Within PBE0@PBE, GeSi2N4 (Imma) (-1.2% uniaxial strain along [100]) is found to have a calculated direct band gap of 3.943 eV.
Experimentally, ZnTe (P63mc) has a band gap of 2.3 eV (nanostructure, micro-photoluminescence of single nanowires at room temperature). wurtzite ZnTe (at 2 GPa) was studied in GW (G₀W₀@PBE), where its calculated direct band gap equals 2.448 eV.
In the lab, unstrained RbCl (rocksalt, Fm-3m) shows a band gap of 8.2 eV (80 K, direct, Γ15(3/2)-Γ1 interband threshold, optical absorption). cubic RbCl (Pm-3m, #221) (+1.2% biaxial strain in the (110) plane) was studied in GW (G₀W₀@PBEsol), where its calculated direct band gap equals 7.680 eV.
Within HSE03, monoclinic ZnSiO3 (Cm, #8) is found to have a calculated direct band gap of 2.201 eV.
Within GGA-PBEsol, orthorhombic TiHfO4 (Pmn2_1, #31) (+1.5% uniaxial strain along [010]) is found to have a calculated direct band gap of 3.501 eV.
W2SSe3 (P3m1) was studied in HSE, where its calculated direct band gap equals 1.766 eV.
Experimentally, InSe (P63/mmc) has a band gap of 1.34 eV (single crystal, 17 K, optical absorption edge). Within PBEsol0, β-InSe is found to have a calculated direct band gap of 1.598 eV.
orthorhombic HgCdPCl (Pmm2, #25) (+2.4% biaxial strain in the (010) plane, other dimensions held) was studied in HSE06@PBE, where its calculated direct band gap equals 1.867 eV.